{"compound": "MoWGe4", "space_group": "Cmmm, orthorhombic", "method": "DFT-PBEsol", "volume [A^3/atom]": 14.9}
{"compound": "MnAl2HfO6", "space_group": "R3, rhombohedral", "method": "DFT-HSE06", "remark": "not the ground state", "elastic tensor component C44 [GPa]": 90.25, "largest local magnetic moment (spin contribution) [μB]": 4.380, "Poisson's ratio (Voigt–Reuss–Hill average)": 0.277, "polycrystalline P-wave velocity [km s⁻¹]": 7.077, "vt (polycrystal) [km s⁻¹]": 3.933, "θD from the mean sound velocity [K]": 607.3}
{"compound": "urea (CH4N2O)", "space_group": "P-421m", "system": "at 1 GPa", "method": "HSE06+D3", "volume [A^3/atom]": 8.4, "expt.": "CH4N2O (P-421m) at ambient pressure: volume = 9.11 Å³/atom (293 K, diffraction)"}
{"compound": "Ga3Se2S", "space_group": "P3m1, trigonal", "method": "rev-vdW-DF2", "hole effective mass (harmonic mean over directions) [m_0]": 0.244}
{"compound": "Ti5CrMn6", "space_group": "Immm, orthorhombic", "method": "revTPSS", "calculated E_gap [eV]": 0.00}
{"compound": "GaInPAs", "space_group": "Pmm2, orthorhombic", "system": "at 2 GPa", "method": "DFT-PBEsol", "volume [A^3/atom]": 23.3}
{"compound": "In4Al3P4As3", "space_group": "R3m", "system": "at 1.5 GPa", "method": "DFT-r2SCAN", "length of lattice vector a [Å]": 4.075, "c [Å]": 69.98, "mass per unit volume [g/cm³]": 4.399, "average distance from each atom to its closest neighbor [Å]": 2.443, "d_min(In–first shell) [Å]": 2.517, "distance from In to its farthest first-shell neighbor [Å]": 2.626}
{"compound": "MgCo2", "space_group": "Fd-3m", "system": "spins up-up-down-down", "method": "DFT-PBEsol", "largest local magnetic moment (spin contribution) [μB]": 0.487}
{"compound": "PbAg2AlSe4", "space_group": "I222, orthorhombic", "method": "PET-OMat-S (machine-learned potential)", "ΔHf [eV/atom]": -0.42}
{"compound": "RuAgCu2", "space_group": "P2/m, monoclinic", "method": "MACE-MPA-0 (machine-learned potential)", "ΔHf [eV/atom]": 0.35}
{"compound": "NaBrF2", "space_group": "R-3m, rhombohedral", "system": "at 10 GPa", "method": "PBEsol+D3", "calculated E_gap [eV]": 0.58}
{"compound": "silicon telluride (Si2Te3)", "space_group": "P1, triclinic", "method": "DFT-PBEsol", "electronic density of states near the Fermi level (within about 0.2 eV) [states/eV per atom]": 0.356}
{"compound": "K2BaIrO4", "space_group": "I-4m2, tetragonal", "system": "-1% biaxial strain in the (001) plane", "method": "optB88-vdW", "largest local magnetic moment (spin contribution) [μB]": 1.512}
{"compound": "Sn5Ge3O8", "space_group": "I4mm, tetragonal", "method": "DFT (LDA)", "remark": "doubtful: it includes the strain energy of another functional's geometry", "ΔHf [eV/atom]": -1.44}
{"compound": "Co2CuIn", "space_group": "P4/mmm, tetragonal", "method": "PBEsol+DMFT", "maximum long-time d-shell magnetic moment in the paramagnetic phase [μB]": 1.179, "largest unscreened (instantaneous) d-shell local moment [μB]": 1.683, "quasiparticle mass renormalisation": 4.237}
{"compound": "CuIn2Bi", "space_group": "R3m, rhombohedral", "system": "+1.2% biaxial strain in the (0001) plane", "method": "DFT (LDA)", "electronic density of states near the Fermi level (within about 0.2 eV) [states/eV per atom]": 0.439, "Fermi velocity averaged over the Fermi surface [10⁵ m/s]": 9.031}
{"compound": "WPd2NiGe2", "space_group": "P-4m2, tetragonal", "system": "at 3 GPa", "method": "SevenNet-l3i5 (machine-learned potential)", "volume [A^3/atom]": 14.7}
{"compound": "CdZn3S3Se", "space_group": "Cm, monoclinic", "method": "DFT-r2SCAN", "bulk elastic modulus [GPa]": 69}
{"compound": "NbRhCu4", "space_group": "F-43m, cubic", "method": "DFT-PBEsol", "volume [A^3/atom]": 12.5}
{"compound": "Al7P6Sb", "space_group": "Cm", "system": "+1.5% uniaxial strain along [010]", "method": "DFT-r2SCAN", "distance from P to its farthest first-shell neighbor [Å]": 2.405, "strain averaged over the two transverse directions [%]": -0.377}
{"compound": "Sb3S2", "space_group": "I4/mmm, tetragonal", "method": "optB88-vdW", "electronic density of states near the Fermi level (within about 0.2 eV) [states/eV per atom]": 0.641}
{"compound": "Rb2CuVCl6", "space_group": "P-3m1, trigonal", "method": "DFT-HSE06", "calculated E_gap [eV]": 1.67}
{"compound": "TiFe2In", "space_group": "P4/mmm, tetragonal", "system": "spins up-down-up-down", "method": "DFT-PBEsol", "volume [A^3/atom]": 13.5}
{"compound": "Sn6AlGa2N3", "space_group": "C2/m, monoclinic", "method": "GAM", "remark": "doubtful: it includes the strain energy of another functional's geometry", "ΔHf [eV/atom]": 0.50}